Computed values

Calculations on LaYSc2O6 in Cm (-1% biaxial strain in the (001) plane) with LDA yield a cell parameter a of 13.06 Å, a unit-cell edge length b of 3.388 Å, a c of 6.399 Å, a D$_{calc}$ of 5.468 g/cm^3, a mean nearest-neighbour distance of 2.089 Å and a minimum first-shell distance around Sc of 1.985 Å.
With rev-vdW-DF2, we obtain for PbZnBiCl in P-6m2 (-2% biaxial strain in the (0001) plane) a cell parameter a of 3.446 Å, a c of 20.86 Å, a D$_{calc}$ of 8.002 g/cm^3, a mean nearest-neighbour distance of 2.866 Å, a minimum first-shell distance around Zn of 2.331 Å and a distance from Zn to its farthest first-shell neighbor of 2.437 Å.
With PBE+U, we obtain for Co$_2$CsF$_5$ in Imma, #74 a cell parameter a of 6.726 Å, a unit-cell edge length b of 7.600 Å and a c of 10.70 Å.
Calculations on Cs2Sn2Cl3Br3 in Pmm2 (+2.4% biaxial strain in the (001) plane) with r2SCAN yield a cell parameter a of 5.840 Å, a unit-cell edge length b of 8.338 Å, a c of 7.939 Å, a D$_{calc}$ of 3.648 g/cm^3, a mean nearest-neighbour distance of 2.951 Å and a minimum first-shell distance around Br of 2.765 Å.
Calculations on Ga$_3$Sc$_2$YN$_6$ in P3m1, #156 with PBEsol yield a cell parameter a of 3.152 Å, a c of 15.08 Å, a D$_{calc}$ of 6.041 g/cm^3, a mean nearest-neighbour distance of 2.191 Å, a minimum first-shell distance around Sc of 2.210 Å and a distance from Sc to its farthest first-shell neighbor of 2.240 Å.
Calculations on NiPt$_3$Si$_4$ in Pmc2$_1$, #26 (under biaxial strain of +0.75% in the (001) plane) with PBE yield a cell parameter a of 3.584 Å, a unit-cell edge length b of 11.98 Å, a c of 5.486 Å, a D$_{calc}$ of 10.67 g/cm^3, a mean nearest-neighbour distance of 2.397 Å and a minimum first-shell distance around Ni of 2.371 Å.
With PBEsol, we obtain for 10H-zinc sulfide (uniaxial strain ε = +3% along [11$\bar{2}$0]) a cell parameter a of 3.780 Å, a c of 30.75 Å, a D$_{calc}$ of 4.167 g/cm^3, a mean nearest-neighbour distance of 2.321 Å, a minimum first-shell distance around S of 2.320 Å and a distance from S to its farthest first-shell neighbor of 2.337 Å. As measured, unstrained ZnS (wurtzite 10H, P63mc) has a = 3.824, c = 31.2 Å. As measured, unstrained ZnS (wurtzite, P63mc) has a density of 4.1 g/cm³ (300 K).
With PBEsol, we obtain for GeSi$_6$C in Pm, #6 a cell parameter a of 6.379 Å, a unit-cell edge length b of 3.659 Å, a c of 6.401 Å, a D$_{calc}$ of 2.981 g/cm^3, a mean nearest-neighbour distance of 2.146 Å and a conventional unit-cell parameter β of 109.3 °.
With rev-vdW-DF2, we obtain for Ge$_2$SbGaTe$_5$ in P3m1, #156 a cell parameter a of 4.196 Å, a c of 16.71 Å, a D$_{calc}$ of 6.352 g/cm^3, a mean nearest-neighbour distance of 2.927 Å, a minimum first-shell distance around Sb of 3.002 Å and a distance from Sb to its farthest first-shell neighbor of 3.188 Å.
Calculations on Nb$_4$Ti$_4$Si$_5$Ge$_3$ in Pm, #6 (uniaxial strain ε = +0.75% along [100]) with PBEsol yield a cell parameter a of 8.870 Å, a unit-cell edge length b of 3.539 Å, a c of 8.823 Å, a D$_{calc}$ of 6.224 g/cm^3, a mean nearest-neighbour distance of 2.574 Å and a minimum first-shell distance around Ge of 2.539 Å.
With LDA, we obtain for Cd$_6$S$_2$SeTe$_3$ in Cm, #8 (under biaxial strain of +2% in the (001) plane) a cell parameter a of 16.40 Å, a unit-cell edge length b of 4.428 Å, a c of 10.07 Å, a D$_{calc}$ of 5.673 g/cm^3, a mean nearest-neighbour distance of 2.607 Å and a minimum first-shell distance around S of 2.510 Å.
With PBEsol, we obtain for rubidium hexafluorosilicate (Rb$_2$SiF$_6$) in Fm$\bar{3}$m, #225 (uniaxial strain ε = -1% along [111]) a cell parameter a of 8.395 Å, a D$_{calc}$ of 3.514 g/cm^3, a mean nearest-neighbour distance of 1.987 Å, a minimum first-shell distance around Rb of 2.981 Å, a distance from Rb to its farthest first-shell neighbor of 3.006 Å and a strain averaged over the two transverse directions of 0.293 %. Measurements on unstrained Rb2SiF6 (Fm-3m) find a density of 3.3383 g/cm³ (293 K). Measurements on unstrained Rb2SiF6 (J1_1 (K2PtCl6 type), Fm-3m) find a = 8.47 Å (diffraction).
With r2SCAN, we obtain for NaLaHf2O6 in I-42m (-1% biaxial strain in the (110) plane) a cell parameter a of 5.642 Å, a c of 8.157 Å, a D$_{calc}$ of 7.864 g/cm^3, a mean nearest-neighbour distance of 2.143 Å, a minimum first-shell distance around O of 2.036 Å and a distance from O to its farthest first-shell neighbor of 2.075 Å.
Calculations on RbAsF6 in R-3 (at 12 GPa) with PBE yield a cell parameter a of 5.051 Å, a c of 13.69 Å, a D$_{calc}$ of 4.517 g/cm^3, a mean nearest-neighbour distance of 1.887 Å, a minimum first-shell distance around F of 1.753 Å and a distance from F to its farthest first-shell neighbor of 1.753 Å.
With PBE+U, we obtain for olivine-type lithium cobalt phosphate a cell parameter a of 9.117 Å, a unit-cell edge length b of 6.361 Å and a c of 4.905 Å. In the lab, it shows a = 10.185, b = 5.911, c = 4.691 Å (298 K, diffraction, on the paper's own axes).
With PBE, we obtain for manganese germanium nitride (MnGeN$_2$) in P3m1, #156 (under biaxial strain of +1% in the (0001) plane) (remark: not the ground state) a cell parameter a of 3.074 Å, a c of 5.614 Å, a D$_{calc}$ of 5.623 g/cm^3, a mean nearest-neighbour distance of 1.922 Å, a minimum first-shell distance around N of 1.903 Å and a distance from N to its farthest first-shell neighbor of 2.138 Å. Experiment gives unstrained MnGeN2 (MgGeN2 type, orthorhombic, Pna21) a density of 5.15 g/cm³ (hydrostatic displacement in CCl4).